Q: What does r2SCAN+D4 give for a freestanding sheet of InGaSe2 (space group P-3m1) (1L) (remark: doubtful)?
A: The ionization potential is 6.35 eV.

Task: estimate the HSEsol result for the (110) face of chalcopyrite copper indium selenide (6.1 Å slab).
Answer: ionization potential 5.91 eV
Experimentally, CuInSe2 (I-42d) has an ionisation energy of 5.65 eV (single crystal, (011) face, photoelectron spectroscopy).

Task: estimate the DFT-PBEsol result for the (11-20) surface of MgZnO2 (space group P3m1) (8.2 Å film).
Answer: ionization potential 5.76 eV

Task: estimate the DFT-PBE result for the (010) face of SnGeSb2Te5 (space group Cm) (12.2 Å slab).
Answer: ionization potential 4.45 eV

Task: estimate the hybrid DFT (HSE06) result for a neutral missing sulfur atom in a sheet of tungsten(IV) sulfide (simulation box of 36 atoms).
Answer: ionization potential 6.10 eV

Task: estimate the PBE+D3(BJ) result for Ge substituting for C in a sheet of C (1 in 32).
Answer: ionization potential 4.57 eV

Task: estimate the r2SCAN+D3(BJ) result for a freestanding sheet of MoSTe (space group R3m) (1L) (remark: doubtful).
Answer: ionization potential 4.53 eV

Q: What does DFT-PBEsol give for the (001) surface of Sc2InN3 (space group Immm) (14.4 Å film)?
A: The ionization potential is 3.72 eV.